According to PET-OMat-S (machine-learned potential), ZrIr2Zn (P4/mmm, #123) (-1.5% biaxial strain in the (110) plane) (remark: without LO-TO splitting) has a top optical phonon of 223 cm-1.

According to HSE06, Rh2O3(II)-type In2O3 (+3% biaxial strain in the (010) plane, other dimensions held) (remark: without LO-TO splitting) has a top optical phonon of 571 cm-1. When unstrained In2O3 (cubic bixbyite, Ia-3) is measured, the highest zone-centre phonon is 628 cm⁻¹ (powder, 300 K, Raman scattering).

At the HSE06 level, In2Ga4PAs5 (Pmm2) (-3.6% uniaxial strain along [001], other dimensions held) (remark: without LO-TO splitting) shows a top optical phonon of 379 cm-1.

According to PBEsol, Mg8Cu2AlZn (P422, #89) (+0.5% uniaxial strain along [001]) (remark: without LO-TO splitting) has a top optical phonon of 302 cm-1.

According to PBEsol, In2Al3As3Bi2 (Imm2, #44) (on the lattice of In2Al3As3Sb2) (remark: without LO-TO splitting) has a top optical phonon of 342 cm-1.

At the PET-OMAD-S (machine-learned potential) level, pilsenite (Bi4Te3) (R-3m, #166) (remark: without LO-TO splitting) shows a top optical phonon of 130 cm-1. Experimentally, Bi4Te3 (R-3m) has a highest zone-centre phonon of 132.2 cm⁻¹ (film, 50 nm, Raman).

According to LDA, Ca4BiSe2I (I4/mmm, #139) (remark: without LO-TO splitting) has a top optical phonon of 222 cm-1.

At the MACE-MPA-0 (machine-learned potential) level, LiBaOH (P4/nmm, #129) (remark: without LO-TO splitting) shows a top optical phonon of 882 cm-1.

At the PET-OMat-S (machine-learned potential) level, Si4Ge3Sn (Pm, #6) (remark: without LO-TO splitting) shows a top optical phonon of 459 cm-1.

According to PBEsol, W2TaVC4 (R-3m) (remark: without LO-TO splitting) has a top optical phonon of 705 cm-1.

At the MACE-MPA-0 (machine-learned potential) level, TiAgF6 (P-1) (+1.5% biaxial strain in the (001) plane) (remark: without LO-TO splitting) shows a top optical phonon of 603 cm-1.

According to r²SCAN, Rb2AgAuTe2 (P-6m2, #187) (remark: without LO-TO splitting) has a top optical phonon of 140 cm-1.

At the PET-OMat-S (machine-learned potential) level, Ga3Al2AsP4 (Imm2, #44) (remark: without LO-TO splitting) shows a top optical phonon of 447 cm-1.

At the r²SCAN level, LiCu3 (Pm-3m, #221) (+1.2% shear strain between [110] and [001]) (remark: without LO-TO splitting) shows a top optical phonon of 435 cm-1.

At the r²SCAN level, CaTl2I4 (C2/m, #12) (at 1 GPa) (remark: without LO-TO splitting) shows a top optical phonon of 186 cm-1.

According to PET-OMAD-S (machine-learned potential), TlHfS2Cl (P21/m) (remark: without LO-TO splitting) has a top optical phonon of 323 cm-1.